First-principles data

Q: What does DFT-r2SCAN give for cadmium substituting for sodium in sodium hydrogen fluoride (space group R-3m) (1 out of 8)?
A: The unit-cell parameter a is 3.473 angstrom, the cell parameter along the c axis is 13.79 angstrom, the ⟨d⟩ from the doped site to its 6 NNs is 2.514 angstrom and the ΔV_atom/V_atom is 4.872 %.

Task: estimate the DFT-r2SCAN result for manganese substituting for tungsten (next to 6 Si, 2 Ti and 4 W) in Si8Ti3V3W2 (space group Pmm2) (1 out of 4).
Answer: unit-cell parameter a 2.921 angstrom, length of lattice vector b 7.899 angstrom, cell parameter along the c axis 9.602 angstrom, ⟨d⟩ from the doped site to its 12 NNs 2.657 angstrom and ΔV_atom/V_atom -1.418 %

Q: What does DFT-r2SCAN give for bismuth substituting for titanium in CsCl-type CoTi (1 out of 16)?
A: The unit-cell parameter a is 3.006 angstrom, the ⟨d⟩ from the doped site to its 8 NNs is 2.700 angstrom and the ΔV_atom/V_atom is 1.790 %.

Task: estimate the DFT-r2SCAN result for ordered Mg0.375Cd0.25Zn0.375O (space group P3m1).
Answer: unit-cell parameter a 3.313 angstrom and cell parameter along the c axis 21.62 angstrom

Q: What does DFT-r2SCAN give for Fe4Pt5Ni4 (space group P-1)?
A: The unit-cell parameter a is 3.761 angstrom, the length of lattice vector b is 6.999 angstrom and the cell parameter along the c axis is 6.999 angstrom.

Q: What does DFT-r2SCAN give for Zn substituting for Mg in MgYRh (space group Pnma) (1 in 8)?
A: The unit-cell parameter a is 7.032 angstrom, the length of lattice vector b is 4.087 angstrom, the cell parameter along the c axis is 8.474 angstrom, the ⟨d⟩ from the doped site to its 12 NNs is 3.016 angstrom and the ΔV_atom/V_atom is -1.279 %.

Task: estimate the DFT-r2SCAN result for tin substituting for molybdenum (10-fold site) in Al4Mo (space group Cm) (1 out of 6).
Answer: unit-cell parameter a 5.300 angstrom, length of lattice vector b 18.04 angstrom, cell parameter along the c axis 5.062 angstrom, ⟨d⟩ from the doped site to its 10 NNs 2.898 angstrom and ΔV_atom/V_atom 1.254 %

Task: estimate the DFT-r2SCAN result for niobium substituting for vanadium in Ir6RhV (space group P4/mmm) (1 out of 4).
Answer: unit-cell parameter a 3.832 angstrom, cell parameter along the c axis 7.677 angstrom, ⟨d⟩ from the doped site to its 12 NNs 2.726 angstrom and ΔV_atom/V_atom 0.994 %

Task: estimate the DFT-r2SCAN result for bismuth substituting for selenium in AuSeTl (space group C2/m) (1 out of 12).
Answer: unit-cell parameter a 10.71 angstrom, length of lattice vector b 6.781 angstrom, cell parameter along the c axis 5.615 angstrom, ⟨d⟩ from the doped site to its 2 NNs 2.697 angstrom and ΔV_atom/V_atom 0.485 %

Q: What does DFT-r2SCAN give for Al9Ni2Sr (space group P6/mmm)?
A: The unit-cell parameter a is 7.862 angstrom and the cell parameter along the c axis is 3.921 angstrom.

Task: estimate the DFT-r2SCAN result for LaN4NbSr2 (space group Pmn2_1).
Answer: unit-cell parameter a 7.768 angstrom, length of lattice vector b 7.111 angstrom and cell parameter along the c axis 5.642 angstrom

Task: estimate the DFT-r2SCAN result for germanium substituting for indium (site 3 of 3) in ordered Sc0.125In0.375Al0.5N (space group P3m1) (1 out of 9).
Answer: unit-cell parameter a 3.292 angstrom, cell parameter along the c axis 21.53 angstrom, ⟨d⟩ from the doped site to its 4 NNs 1.870 angstrom and ΔV_atom/V_atom -1.463 %

Q: What does DFT-r2SCAN give for AuGaZr (space group P6_3mc)?
A: The unit-cell parameter a is 4.380 angstrom, the cell parameter along the c axis is 6.708 angstrom, the ρ is 10.66 g/cm3, the average distance from each atom to its closest neighbor is 2.676 angstrom and the smallest interatomic separation is 2.598 angstrom.

Q: What does DFT-r2SCAN give for MgRu8Ti11Zr4 (space group I4mm)?
A: The unit-cell parameter a is 6.174 angstrom and the cell parameter along the c axis is 20.56 angstrom.

Task: estimate the DFT-r2SCAN result for wurtzite-stannite Cu2MgSe4Si.
Answer: unit-cell parameter a 7.954 angstrom, length of lattice vector b 6.782 angstrom and cell parameter along the c axis 6.515 angstrom
Experimentally, it has a = 7.953, b = 6.797, c = 6.507 Å (single crystal, 293 K, single-crystal X-ray diffraction, on the paper's own axes).

Q: What does r²SCAN+D3(BJ) give for ordered SnSe1.5Te0.5 (space group Pm)?
A: The unit-cell parameter a is 6.362 angstrom, the length of lattice vector b is 3.908 angstrom and the cell parameter along the c axis is 6.743 angstrom.